Calculated properties

LaFeCo2 (R-3m) by HSE (remark: without LO-TO splitting) → top zone-centre optical mode 235 cm⁻¹
NiZn₂ (P3̄m1) by HSE (remark: without LO-TO splitting) → top zone-centre optical mode 241 cm⁻¹
Hf2RhPt3 (P4mm) by GGA-PBEsol (remark: without LO-TO splitting) → top zone-centre optical mode 173 cm⁻¹
Rb₂SiH₆ (Fm3̄m) by r²SCAN (remark: without LO-TO splitting) → top zone-centre optical mode 1807 cm⁻¹ [experiment: highest zone-centre phonon = 1742 cm⁻¹ (powder, Raman)]
ThTeF2 (Pmmn), -1.6% uniaxial strain along [001] by GGA-PBEsol (remark: without LO-TO splitting) → top zone-centre optical mode 385 cm⁻¹
Pb₂Mg₂SeSTe₂ (Pm) by HSE (remark: without LO-TO splitting) → top zone-centre optical mode 254 cm⁻¹
Cd₃HgS₂Se₂ (R3m), +2.25% [0001]/[112̄0] shear strain by Stillinger-Weber (force field) (remark: without LO-TO splitting) → top zone-centre optical mode 363 cm⁻¹
Si₅GeSn₄ (R3m), at p = 2 GPa by GGA-PBEsol (remark: without LO-TO splitting) → top zone-centre optical mode 465 cm⁻¹